Calculated properties

Calculations on NbTaK2O6 (space group Cm) with evGW0@r2SCAN yield a calculated lowest direct bandgap of 4.013 eV.
Calculations on MnTl2SiSe4 (space group I-42m) with PBEsol yield a volume of 25.1 Å^3/atom.
Calculations on NbTe4 (space group P4/mcc) with r2SCAN yield a lattice constant a of 6.599 Å, a lattice parameter c of 6.940 Å, a crystal density of 6.631 g cm⁻³, a mean nearest-neighbour distance of 2.900 Å, a shortest Te nearest-neighbour distance of 2.900 Å and a longest Te bond length in the first coordination shell of 2.969 Å. Experiment gives it a = 6.502, c = 6.836 Å (295 K, powder XRD).
With PBEsol, we obtain for VNbCo6 (space group P-6m2) (on the lattice of VCrCo6) an electronic DOS in a window of about ±0.2 eV centered on the Fermi energy of 0.784 states/eV per atom.